[GGA-PBEsol] AlLaSi₂ [P3̄m1, #164]: atomic volume = 21.1 Å³/atom; vs measured: volume = 21.80 Å³/atom (diffraction)
[PET-MAD-S 1.6 (machine-learned potential)] TaYSb [P4/nmm, #129]: atomic volume = 23.2 Å³/atom
[WC] VLiNaKSe₄ [I4̄, #82]: atomic volume = 26.9 Å³/atom
[HSE06 hybrid DFT] SrZnAs [C2/m]: atomic volume = 25.6 Å³/atom
[r²SCAN+D3(BJ)] Si₅GeP₆ [Cm, #8]: atomic volume = 20.5 Å³/atom
[HSE06+D3(BJ)] laitakarite (Bi₄Se₃) [R3̄m, #166]: atomic volume = 28.7 Å³/atom; vs measured: volume = 30.08 Å³/atom (diffraction)
[vdW-DF2] gamma-indium(II) selenide [R3m, #160]: atomic volume = 33.8 Å³/atom
[r²SCAN+rVV10] AlBN₂ [Cm, #8]: atomic volume = 8.9 Å³/atom
[vdW-DF-cx] PtIrW₂ [I4/mmm, #139]: atomic volume = 14.9 Å³/atom
[r2SCAN meta-GGA] TaWO4 [P-421m]: atomic volume = 11.5 Å³/atom
[rev-vdW-DF2] Ru2AlSi [Fm-3m]: atomic volume = 12.9 Å³/atom
[r2SCAN meta-GGA] CuBaP [P6̄m2, #187]: atomic volume = 23.2 Å³/atom
[DFT-LDA] cotunnite-type lead dibromide, at 6 GPa: atomic volume = 24.8 Å³/atom; vs measured: PbBr2 (Pnma) at ambient pressure: volume = 30.34 Å³/atom (diffraction)
[PET-OMat-S (machine-learned potential)] LaMg6Al2 [P4/mmm]: atomic volume = 23.5 Å³/atom
[GGA-PBEsol] RuCrVTa [P4mm, #99]: atomic volume = 13.7 Å³/atom
[GGA-PBEsol] Al₃GaN₃P [Cm, #8], biaxially strained by +1.5% in the (010) plane: atomic volume = 13.1 Å³/atom
[HSE06 hybrid DFT] AlZnCuTi [F4̄3m, #216]: atomic volume = 14.2 Å³/atom
[PBEsol+D3] Ag₃Cs₃P₂ [R3̄m, #166]: atomic volume = 29.1 Å³/atom
[r2SCAN meta-GGA] MgSc2O4 [Cmcm]: atomic volume = 10.9 Å³/atom
[optPBE-vdW] Si₅C [P3m1, #156], biaxially strained by -1.6% in the (0001) plane: atomic volume = 16.8 Å³/atom
[GGA-PBEsol] NiMg₃O₄ [Pm3̄m, #221], under uniaxial strain of -1.5% in the [110] direction: atomic volume = 9.1 Å³/atom
[Tersoff (force field)] GeSi₃ [R3m, #160]: atomic volume = 20.6 Å³/atom
[BEEF-vdW] Al₂Hg₂ScBa [P3̄m1, #164]: atomic volume = 25.9 Å³/atom
[HSE06+D3(BJ)] tantalum(IV) oxide (TaO₂) [P3̄m1, #164]: atomic volume = 12.1 Å³/atom; vs measured: TaO2 (I41/a): volume = 11.31 Å³/atom (diffraction)
[WC] ZnNaAs [P6₃/mmc, #194]: atomic volume = 21.6 Å³/atom
[r2SCAN meta-GGA] In₂C₃N₆ [C2/m, #12], under uniaxial strain of +3% in the [100] direction: atomic volume = 11.7 Å³/atom
[r2SCAN meta-GGA] CdPbSrO₂ICl [Cm, #8]: atomic volume = 24.5 Å³/atom
[MACE-MPA-0 (machine-learned potential)] ZnLiZrSc [P4mm, #99] (remark: doubtful: it relaxed to a cell whose proportions differ from the given one's by over 8%): atomic volume = 19.1 Å³/atom
[HSE06 hybrid DFT] Ti₃Si₄C₇ [R3m, #160]: atomic volume = 11.4 Å³/atom
[r²SCAN-L] Ba4N3F [Pm-3m]: atomic volume = 22.3 Å³/atom
[r2SCAN meta-GGA] Pb₃SrSe₄ [Cmmm, #65]: atomic volume = 29.9 Å³/atom
[r2SCAN meta-GGA] hafnium zirconate (HfZrO₄) [I4̄m2, #119], biaxially strained by -1.5% in the (001) plane: atomic volume = 13.9 Å³/atom